DFT results

formula & space group & system & theory & remark & theoretical energy band gap [eV] & lab value \\
\hline
MoCoGe & Pnma & at a pressure of 2 GPa & optB88-vdW & - & 0.00 & - \\
CaCo2As2 & I4/mmm & on the lattice of YCo2As2 & HSE & - & 0.00 & - \\
infinite-layer CaFeO₂ & P4/mmm & - & HSE & - & 0.00 & - \\
SrMnTeO₆ & P312 & - & HSE & - & 4.06 & - \\
PbV₂O₆ & P3̄1m & - & TM & - & 0.18 & PbV2O6 (Pnma): band gap = 2.6 eV \\
Mg₃S₂Te & P3̄m1 & -2% [112̄0] uniaxial strain & WC & - & 0.00 & - \\
rhombohedral LaAlO3 & R-3c & - & DD-PBE0 & - & 5.88 & band gap = 5.6 eV (perovskite) \\
In₂Al₄PSb₅ & Cm & biaxial ε_∥ = -1.2%, (001) plane & mTASK & - & 1.31 & - \\
TiMoPt₄Ag₂ & P4̄m2 & in the TiMoCo₄Ag₂ lattice & r2SCAN+rVV10 & - & 0.00 & - \\
ScY2GaN4 & Cmmm & on the lattice of ScIn2GaN4 & B1WC & - & 1.33 & - \\
RuCoSi & P4/nmm & biaxial ε_∥ = +1.5%, (001) plane & GGA-PBEsol & - & 0.00 & - \\
YCrFeCoC & Pmmm & -4.5% biaxial (001) strain at constant perpendicular cell length & HISS & - & 0.00 & - \\
Hf2MnCo3 & R-3m & -1% biaxial strain in the (0001) plane & GGA-PBEsol & - & 0.00 & - \\
LiScPb₂O₆ & R3 & - & HSE & - & 2.22 & - \\
Al₂Ti₂O₇ & C2/c & - & HSE & - & 5.26 & - \\
ZrCo₆Si₆ & P6/mmm & +2.25% [11̄00]/[0001] shear strain & PBEsol+SOC & - & 0.00 & - \\
ErHf₂Ga₄ & I4/mmm & - & GGA-PBEsol & - & 0.00 & - \\
HfPtO₄ & I4₁md & - & sX-LDA & - & 2.78 & - \\
Ti₃ZrO & Pm3̄m & - & HSE & - & 0.00 & - \\
PbGe3C2 & P3m1 & on the lattice of SnGe3C2 & HSE & - & 0.00 & - \\
Zr₈C₄O & P4̄m2 & +1.5% biaxial (001) strain at constant perpendicular cell length & LDA & - & 0.00 & - \\
TlSbF₆ & R3̄m & initial space group C2/m & HSE & - & 5.97 & - \\
Au₃TeO₃F₃ & R3 & - & r2SCAN-L & - & 0.00 & - \\
Lu₆TeO₁₂ & R3̄ & - & r²SCAN & doubtful: two programs disagree under PBEsol & 3.19 & - \\
MnGeI₄ & C2/m & - & HSE & - & 2.90 & - \\
TiTaSi & I4/mmm & - & r²SCAN & - & 0.00 & - \\
Mg3ZnGa2P2N8 & P1 & - & r2SCANh & - & 3.80 & - \\
Sn₄Ge₂STe₅ & P3m1 & - & HSE & - & 0.50 & - \\
Mo₂RhCo₅ & Amm2 & - & HSE & - & 0.00 & - \\
Au₄MnNiGe₂S₈ & Amm2 & - & PBEsol+DMFT & - & 0.00 & - \\
HfZrTiRuN₄ & P2/m & biaxial ε_∥ = +3%, (001) plane & LDA & - & 0.00 & - \\
VWS3Se & P3m1 & - & HISS & - & 0.00 & - \\